Calculations on Ru$_3$Zn (I4/mmm) with DFT (PBEsol) (remark: without LO-TO splitting) yield a top zone-centre optical mode of 238 cm^-1.
Calculations on ordered Ga$_{0.5}$In$_{0.5}$S (R3m) with DFT (PBEsol) (remark: without LO-TO splitting) yield a top zone-centre optical mode of 230 cm^-1.
With r2SCAN+rVV10, we obtain for SnTe (Pnma) (at 1 GPa) (remark: without LO-TO splitting) a top zone-centre optical mode of 148 cm^-1.
With PET-MAD-S 1.6 (machine-learned potential), we obtain for ordered Cd$_{0.75}$Mg$_{0.25}$S$_{0.5}$Te$_{0.5}$ (P3m1) (at 6 GPa) (remark: without LO-TO splitting) a top zone-centre optical mode of 411 cm^-1.
Calculations on BaRh$_2$Sb$_2$ (I4/mmm) with SevenNet-l3i5 (machine-learned potential) (remark: doubtful: it relaxed to a cell whose proportions differ from the given one's by over 8%; without LO-TO splitting) yield a top zone-centre optical mode of 193 cm^-1.
With DFT (LDA), we obtain for ZrRh$_3$B (Pm-3m) (remark: without LO-TO splitting) a top zone-centre optical mode of 607 cm^-1.
Calculations on La$_2$PtPdP$_2$ (P-6m2) (+2% biaxial strain in the (0001) plane) with DFT (r2SCAN) (remark: without LO-TO splitting) yield a top zone-centre optical mode of 244 cm^-1.
Calculations on F (C2/m) (at 3 GPa) with optB86b-vdW (remark: without LO-TO splitting) yield a top zone-centre optical mode of 947 cm^-1.
Calculations on ICl (P2$_1$/c) with BEEF-vdW (remark: doubtful: it relaxed to a cell whose proportions differ from the given one's by over 8%; without LO-TO splitting) yield a top zone-centre optical mode of 309 cm^-1.
With Stillinger-Weber (force field), we obtain for Hg3STe2 (Imm2) (remark: without LO-TO splitting) a top zone-centre optical mode of 329 cm^-1.
With DFT (PBEsol), we obtain for RhAl$_3$ (P6$_3$/mmc) (remark: without LO-TO splitting) a top zone-centre optical mode of 387 cm^-1.
Calculations on Cd$_3$SnS$_3$Te (R3m) with LC-ωPBE (remark: without LO-TO splitting) yield a top zone-centre optical mode of 287 cm^-1.
Calculations on AuPbAs (P3m1) (on the lattice of AuSnAs) with DFT (r2SCAN) (remark: without LO-TO splitting) yield a top zone-centre optical mode of 166 cm^-1.
Calculations on KLiMgTe$_2$ (P3m1) with LDA+U (remark: without LO-TO splitting) yield a top zone-centre optical mode of 319 cm^-1.
With DFT (r2SCAN), we obtain for InSnSb (P6$_3$mc) (+2.4% uniaxial strain along [0001], other dimensions held) (remark: without LO-TO splitting) a top zone-centre optical mode of 135 cm^-1.
With rVV10, we obtain for GdFClI (R3m) (remark: without LO-TO splitting) a top zone-centre optical mode of 326 cm^-1.
With DFT (PBEsol), we obtain for Y$_2$Ni$_2$Sn (Immm) (remark: without LO-TO splitting) a top zone-centre optical mode of 212 cm^-1.
Calculations on ZrGeO4 (I41/a) (-1.6% biaxial strain in the (100) plane) with PET-OMAD-S (machine-learned potential) (remark: without LO-TO splitting) yield a top zone-centre optical mode of 778 cm^-1. Experiment gives unstrained ZrGeO4 (I41/a) a highest zone-centre phonon of 802 cm⁻¹ (powder, Raman spectroscopy).
Calculations on NiAs-type IrSn (at 1.5 GPa) with GAM (remark: without LO-TO splitting) yield a top zone-centre optical mode of 162 cm^-1.
Calculations on In$_2$AlAsSb$_2$ (P3m1) (+2% biaxial strain in the (0001) plane) with N12 (remark: without LO-TO splitting) yield a top zone-centre optical mode of 351 cm^-1.
With DFT (PBEsol), we obtain for alpha-SrUO$_4$ (remark: without LO-TO splitting) a top zone-centre optical mode of 683 cm^-1.
Calculations on trigonal K4SeSO6 (P3m1) (-1% (0001) biaxial strain) with DFT (PBEsol) (remark: without LO-TO splitting) yield a top zone-centre optical mode of 944 cm^-1.
Calculations on Rb$_4$AuHCl$_2$ (P2/m) with MACE-MPA-0 (machine-learned potential) (remark: without LO-TO splitting) yield a top zone-centre optical mode of 462 cm^-1.
With DFT (r2SCAN), we obtain for In$_2$Te (Cmcm) (+1% biaxial strain in the (100) plane) (remark: without LO-TO splitting) a top zone-centre optical mode of 109 cm^-1.
Calculations on BaMg$_2$Sb$_2$ (C2/c) with DFT (PBEsol) (remark: without LO-TO splitting) yield a top zone-centre optical mode of 286 cm^-1.
Calculations on BaSrPdZn (R3m) with PET-OMat-S (machine-learned potential) (remark: without LO-TO splitting) yield a top zone-centre optical mode of 161 cm^-1.
Calculations on Li$_3$MoO$_3$F$_3$ (R3) with DFT (r2SCAN) (remark: without LO-TO splitting) yield a top zone-centre optical mode of 938 cm^-1.
Calculations on NbSe (P63/mmc) (on the lattice of NbS) with DFT (r2SCAN) (remark: without LO-TO splitting) yield a top zone-centre optical mode of 298 cm^-1.
With DFT (r2SCAN), we obtain for K$_2$Ca$_2$BiAs (P4mm) (remark: without LO-TO splitting) a top zone-centre optical mode of 210 cm^-1.
Calculations on In$_2$Bi$_2$Se$_5$ (P-3m1) (-3% biaxial strain in the (0001) plane) with rVV10 (remark: without LO-TO splitting) yield a top zone-centre optical mode of 169 cm^-1.
With PET-OMat-S (machine-learned potential), we obtain for ThSi2-type YSi2 (I41/amd) (-3% uniaxial strain along [100]) (remark: without LO-TO splitting) a top zone-centre optical mode of 411 cm^-1.
With DFT (PBEsol), we obtain for LiCuGa$_2$Se$_2$S$_2$ (C2) (-1.2% biaxial strain in the (010) plane) (remark: without LO-TO splitting) a top zone-centre optical mode of 425 cm^-1.